At the r2SCAN level, Cu₄Au₃Rh (space group C2/m, monoclinic) shows a volume of 14.0 Å³ per atom. At the AM05 level, an indium substitutional on niobium (In_Nb) in NbSr₂O₄ (space group I4/mmm, tetragonal) (1 of 5 replaced) (remark: doubtful: it includes the strain energy of another functional's geometry) shows a substitution energy of 2.28 eV. At the PBEsol level, Cr₅V₃ (space group P4/mmm, tetragonal) shows a density of states within about 0.4 eV of the Fermi level of 0.705 states/eV per atom. At the SevenNet-0 (machine-learned potential) level, a (112̄0)-oriented surface of SnCd₂Pb₂Se₅ (space group R3̄m, rhombohedral) (d_slab = 6.3 Å) shows a surface energy of 0.31 J/m². At the PET-OMat-S (machine-learned potential) level, AuAg₃Sb₄Te₄ (space group Cm, monoclinic) shows a transverse speed of sound in a polycrystal of 1.398 km/s and an elastic Debye temperature of 150.6 K. At the PBEsol level, the (100) surface of CaMg5La2 (space group I4/mmm) (12.4 Å film) shows a surface energy of 0.78 J/m². At the PBEsol level, PbSnSr₂H₁₂ (space group R3̄, rhombohedral) (remark: doubtful: two programs disagree under PBEsol) shows an extinction coefficient at 589 nm of 0.954 and a refractive index at 193 nm of 1.823. According to HSE12s, Ag₃Au₁₂Pd (space group P4/mmm, tetragonal) has a density of states within about 0.4 eV of the Fermi level of 0.248 states/eV per atom. At the r2SCAN+rVV10 level, a molybdenum substitutional on platinum (Mo_Pt) in Cu3Au-type Ni₃Pt (1 of 8 replaced) shows a density of states within about 0.4 eV of the Fermi level of 1.168 states/eV per atom, a spin polarisation near the Fermi level of -56.19 %, a net spin moment of the cell of 18.49 μB and a largest spin moment on one atom of 0.828 μB. According to PET-MAD-S 1.6 (machine-learned potential), Y₅LaSb₆ (space group C2/m, monoclinic) has a volume of 30.7 Å³ per atom. At the HSE06 level, a germanium substitutional on nitrogen (Ge_N) in β-CuCNS (space group P6₃mc, hexagonal) (1 of 8 replaced) shows a computed widest gap near the Fermi level of 2.208 eV and a computed gap between filled and empty levels of 0.000 eV. As measured, undoped CuCNS (P63mc) has a band gap of 3.6 eV. At the r2SCAN level, V substituting for Hf in LaHf2Pd9 (space group P4/mmm) (1 in 4) (remark: doubtful) shows a substitution energy of 2.62 eV.